Simulation summary

Ba2SnGe (Amm2) by PBEsol (remark: without LO-TO splitting) -> highest zone-center phonon frequency 165 cm⁻¹
wolframite-type magnesium molybdate (P2/c), (001)-plane biaxial strain: -3.6%, cell clamped out of plane by PBEsol (remark: without LO-TO splitting) -> highest zone-center phonon frequency 935 cm⁻¹
LaNiSc₂ (P4/mmm) by HSE06 (remark: without LO-TO splitting) -> highest zone-center phonon frequency 242 cm⁻¹
AgCdKS₂ (P2/c) by SevenNet-l3i5 (machine-learned potential) (remark: without LO-TO splitting) -> highest zone-center phonon frequency 322 cm⁻¹
MnAgZnIn (P4mm) by HSE06 (remark: doubtful: it relaxed to a cell whose proportions differ from the given one's by over 8%; without LO-TO splitting) -> highest zone-center phonon frequency 179 cm⁻¹
Sc₂SeTe (R3m) by PET-OMat-S (machine-learned potential) (remark: without LO-TO splitting) -> highest zone-center phonon frequency 244 cm⁻¹
Al₃Nb₂Ni (P6₃/mmc) by PET-OMat-S (machine-learned potential) (remark: without LO-TO splitting) -> highest zone-center phonon frequency 516 cm⁻¹
Ba₂BiInS₅ (Cmc2₁) by PBEsol (remark: without LO-TO splitting) -> highest zone-center phonon frequency 334 cm⁻¹
zinc telluride (P6₄22), +1.5% uniaxial deformation along [0001] by PBEsol (remark: without LO-TO splitting) -> highest zone-center phonon frequency 196 cm⁻¹ [expt.: unstrained ZnTe (zinc blende, F-43m): highest zone-centre phonon 177 cm⁻¹ (single crystal, 300 K, off-resonance Raman)]
RbI2 (C2/m), on the lattice of CsI2 by PBEsol (remark: without LO-TO splitting) -> highest zone-center phonon frequency 165 cm⁻¹
B20 AlPt, (111) biaxial strain, ε = +0.8% by PBEsol (remark: without LO-TO splitting) -> highest zone-center phonon frequency 343 cm⁻¹
C15 Cr₂Nb (Fd3̄m), +2.4% strain along [110], no Poisson relaxation by HSE06 (remark: without LO-TO splitting) -> highest zone-center phonon frequency 397 cm⁻¹
α-As2Te3 (C2/m), -1.5% uniaxial strain along [001] by r2SCAN+D3(BJ) (remark: without LO-TO splitting) -> highest zone-center phonon frequency 203 cm⁻¹ [expt.: unstrained As2Te3 (alpha, monoclinic, C2/m): highest zone-centre phonon 200 cm⁻¹ (powder, 300 K, Raman spectroscopy)]
AlCoIrTa (Pmmm), constrained to the TaRuIrAl lattice by PBEsol (remark: without LO-TO splitting) -> highest zone-center phonon frequency 320 cm⁻¹
CdI2-type tin diselenide by LDA (remark: without LO-TO splitting) -> highest zone-center phonon frequency 245 cm⁻¹
CdSeTe₂Zn₂ (P2), -1.2% uniaxial deformation along [010] by PBEsol (remark: without LO-TO splitting) -> highest zone-center phonon frequency 207 cm⁻¹
magnesite (magnesium carbonate) (R3̄c), (0001) biaxial strain, ε = +1.5% by PBEsol (remark: without LO-TO splitting) -> highest zone-center phonon frequency 1434 cm⁻¹ [expt.: unstrained MgCO3 (R-3c): highest zone-centre phonon 1446 cm⁻¹ (single crystal, Raman)]
Ag₂O₆TeZr (R3) by MACE-MPA-0 (machine-learned potential) (remark: without LO-TO splitting) -> highest zone-center phonon frequency 612 cm⁻¹
C₂GeSi (P6̄m2), +1% uniaxial deformation along [11̄00] by r2SCAN+D3(BJ) (remark: without LO-TO splitting) -> highest zone-center phonon frequency 928 cm⁻¹
NaLi3Se2 (P-4m2) by PBEsol (remark: without LO-TO splitting) -> highest zone-center phonon frequency 405 cm⁻¹
Pb4Bi2O (I4/mmm) by MACE-MPA-0 (machine-learned potential) (remark: without LO-TO splitting) -> highest zone-center phonon frequency 82 cm⁻¹
IrSbZr (F4̄3m) by HSE06 (remark: without LO-TO splitting) -> highest zone-center phonon frequency 208 cm⁻¹
BiLi₂ScTe₄ (P2/m) by PET-MAD-S 1.6 (machine-learned potential) (remark: without LO-TO splitting) -> highest zone-center phonon frequency 230 cm⁻¹
dinickel phosphide (I4/mcm), external pressure of 8 GPa by HSE06 (remark: without LO-TO splitting) -> highest zone-center phonon frequency 458 cm⁻¹